Simulation summary

crystal & space group & experimental value & method & volume per atom [Å³/atom] \\
\hline
sigma-phase Ta$_{2}$Al & - & - & revPBE+D3 & 16.5 \\
SrMgF4 & P21 & volume 13.20 Å³/atom (150 K, diffraction) & BLYP & 14.2 \\
rock-salt NaF & Fm-3m & volume 12.49 Å³/atom (341 K, diffraction) & rev-vdW-DF2 & 12.6 \\
cubic lithium iodide & Fm$\bar{3}$m, #225 & volume 27.00 Å³/atom (diffraction) & r2SCAN+rVV10 & 26.5 \\
TlBiTe2 & R-3m & - & DFT (LDA) & 32.6 \\
monoclinic aluminum molybdate & - & - & PBE+U & 15.9 \\
Ruddlesden-Popper strontium orthotitanate & I4/mmm, #139 & volume 13.58 Å³/atom (diffraction) & PBE+D3 & 13.6 \\
double perovskite AgTlCs$_{2}$Br$_{6}$ & - & - & optB86b-vdW & 34.2 \\